Calculated properties

Q: What does RPBE give for the strontium titanium ruthenium oxide Sr₂TiRuO₆ (#123) (remark: doubtful)?
A: The magnetization M is 0.04 μB per atom.

Q: What does PBE+U give for the rubidium chromium tungsten oxide Rb₂CrW₃O₁₂ (#12)?
A: The magnetization M is 0.11 μB per atom.

Task: estimate the r²SCAN result for bcc Ni.
Answer: magnetization M 0.61 μB per atom
When Ni (bcc, Im-3m) is measured, the saturation moment per atom is 0.52 μB (film, grown on GaAs(100), thickness up to 3.5 nm).

Q: What does MS2 give for a two-dimensional structure of MnSSe?
A: The magnetization M is 0.99 μB per atom.

Q: What does DFT-LDA give for a two-dimensional structure of vanadium tin selenide VSnSe₄?
A: The magnetization M is 0.00 μB per atom.

Q: What does GGA-PBE give for the sodium chromium arsenide Na₆CrAs₄ (#186)?
A: The magnetization M is 0.00 μB per atom.

Q: What does PW91 give for L12 PtFe3 (Pm-3m)?
A: The magnetization M is 1.99 μB per atom.
In experiments on it, the saturation moment per atom is 2.2 μB (Cu3Au (L1_2) type, ordered, extrapolated to 0 K, magnetization).

Q: What does GGA-PBEsol give for Cu3Au-type Pt₃Mn ((111)-layered antiferromagnetic order)?
A: The magnetization M is 0.00 μB per atom.
When Pt3Mn (Cu3Au type, Pm-3m) is measured, the saturation moment per atom is 1.01 μB (0 K, ordered state).

Q: What does r²SCAN give for the lithium manganese oxide Li₆MnO₅ (#107)?
A: The magnetization M is 0.25 μB per atom.

Task: estimate the DFT-LDA result for the vanadium tin sulfide VSnS₄ (#65) (under 1.5 GPa pressure).
Answer: magnetization M 0.15 μB per atom

Task: estimate the rSCAN result for intermetallic FeCoNiPt (#123).
Answer: magnetization M 1.47 μB per atom
In experiments on Fe0.25Co0.25Ni0.25Pt0.25 (alloy, Fm-3m), the saturation moment per atom is 1.464 μB (magnetization isotherm at 50 K).

Task: estimate the PBE+U result for FeBiGaO4 (Imma).
Answer: magnetization M 0.00 μB per atom